DFT results

## ScRh3C (scandium rhodium carbide) [Pm-3m]
GAM results
E_form: -0.34 eV/atom

## Sn7C (tin carbide) [Pmm2], +0.75% uniaxial strain along [001]
hybrid DFT (HSE06) results
minimum optical phonon frequency ω_min at the Γ point (imaginary modes negative): 37.56 cm^-1

## Cs3RbTlBr5 (cesium rubidium thallium bromide) [P1]
DFT (LDA) results
remark: doubtful: it includes the strain energy of another functional's geometry
energy of mixing ΔE_mix (reference states: Cs4TlBr5 and Rb4TlBr5, both in space group I4): 3.577 meV atom⁻¹

## intermetallic BaSrPt2Ni2 [Imm2]
MACE-MPA-0 (machine-learned potential) results
cell volume per atom: 19.6 A^3/atom

## TaVSi2 (tantalum vanadium silicide) [P2/m]
DFT-PBEsol results
cell volume per atom: 14.1 A^3/atom

## intermetallic Ag2Rh3Zn [P4/mmm]
DFT-PBEsol results
single-crystal elastic constant C13: 164.7 GPa
single-crystal elastic constant C33: 210.9 GPa
single-crystal elastic constant C44: 89.05 GPa
highest spin magnetic moment among all atomic sites: 0.485 μ_B
Poisson's ratio ν_H in the Hill approximation: 0.356
longitudinal sound velocity v_l (polycrystalline): 4.837 km/s

## ferroelectric LiTaO3 [R3c], +3% uniaxial strain along [0001], other dimensions held
DFT-PBEsol results
minimum optical phonon frequency ω_min at the Γ point (imaginary modes negative): 137.9 cm^-1

## Co4Ca2B4ON [Cmmm], -2.4% uniaxial strain along [100]
DFT-PBEsol results
cell volume per atom: 10.0 A^3/atom

## GeSi2 [I-4m2], -2% biaxial strain in the (001) plane
hybrid DFT (HSE06) results
theoretical band gap: 0.89 eV

## MgHgZn2Te4 (magnesium mercury zinc telluride) [Cm]
DFT (LDA) results
E_form: -0.34 eV/atom

## Be2SSe [P-4m2], -0.8% uniaxial strain along [110]
CHGNet 0.3.0 (machine-learned potential) results
energy difference ΔE with respect to the unstrained lattice: 0.158 meV atom⁻¹
stress along the uniaxial loading direction (positive for tension): -0.392 GPa

## CaSr3S4 [P4/mmm], -1.5% biaxial strain in the (100) plane
DFT (r2SCAN) results
static dielectric constant: 11.0

## CsSnBr3 (cesium tin bromide) [I4/mcm]
hybrid DFT (HSE06) results
theoretical smallest valence-to-conduction band gap at the same k-point: 1.157 eV

## Zr2Co2Ag [Immm], -1.5% biaxial strain in the (001) plane
DFT (r2SCAN) results
magnetization M: 0.14 μ_B/atom

## Cr3Si-type PtTi3, +1% biaxial strain in the (111) plane
DFT (r2SCAN) results
length of lattice vector a: 5.036 angstrom
mass per unit volume: 8.808 g/cm³
average nearest-neighbor distance ⟨d_NN⟩: 2.586 angstrom
minimum distance from Pt to its nearest neighbors: 2.791 angstrom
d_max from Pt to its first coordination shell: 2.840 angstrom
strain along the (111) plane normal: -1.170 %
measured: unstrained PtTi3 (Pm-3n): a = 5.03 Å (consensus of five earlier reports)

## Sr2Fe3O5 [Cmmm]
hybrid DFT (HSE06) results
E_form: -2.04 eV/atom

## CsSrBiBr6 (cesium strontium bismuth bromide) [P312]
r2SCAN+D4 results
theoretical band gap: 4.03 eV

## SrRu2O6 [P-31m], -4.5% biaxial strain in the (0001) plane
DFT (r2SCAN) results
strain along the (0001) plane normal: 7.008 %

## ScAgSe2 [R3m], +3% uniaxial strain along [0001]
DFT-PBEsol results
minimum optical phonon frequency ω_min at the Γ point (imaginary modes negative): 53.84 cm^-1

## Sc2RuNi [Fm-3m]
DFT-PBEsol results
single-crystal elastic constant C44: 61.97 GPa
direction-averaged Drude plasma frequency: 4.221 eV
directionally averaged resistivity–mean free path product: 14.77 10⁻¹⁶ Ω m²
Poisson's ratio ν_H in the Hill approximation: 0.312
longitudinal sound velocity v_l (polycrystalline): 5.742 km/s
speed of sound (shear waves, polycrystal): 3.002 km/s

## Al3Cd3Sb3SO2 [Cm]
MACE-MPA-0 (machine-learned potential) results
E_form: -0.69 eV/atom

## intermetallic ZrCuAl [P63/mmc]
DFT (r2SCAN) results
ρλ product along [001]: 10.85 10⁻¹⁶ Ω m²

## Al3SbS4Se2 [Cm]
DFT-PBEsol results
cell volume per atom: 25.5 A^3/atom

## Zn3CdO2S2 [C2], +3% biaxial strain in the (001) plane
DFT (r2SCAN) results
cell volume per atom: 16.7 A^3/atom

## MgHg5S4Te2 [P3m1]
DFT (r2SCAN) results
bulk modulus: 50 GPa

## Ga2Rb2SeTe3 [C2]
DFT (LDA) results
E_form: -0.71 eV/atom

## L12 Pt3V, -2% uniaxial strain along [111]
hybrid DFT (HSE06) results
minimum optical phonon frequency ω_min at the Γ point (imaginary modes negative): 121.9 cm^-1

## intermetallic Sr2LaNi [P4mm], on the lattice of Ca2LaNi
hybrid DFT (HSE06) results
theoretical band gap: 0.00 eV

## Na3Ba2CaP2As [Amm2]
AM05 results
cell volume per atom: 26.8 A^3/atom

## ZnTe (zinc telluride), +1.5% shear strain between [001] and [110]
r2SCAN+D3(BJ)-ATM results
energy difference ΔE with respect to the unstrained lattice: 0.678 meV atom⁻¹
tangential stress: 0.514 GPa

## KIrS2 (potassium iridium sulfide) [R-3m]
DFT-PBEsol results
cell volume per atom: 19.5 A^3/atom

## Hf2TiTe6 (hafnium titanium telluride) [P-3m1]
r2SCAN+D3(BJ)-ATM results
theoretical band gap: 0.00 eV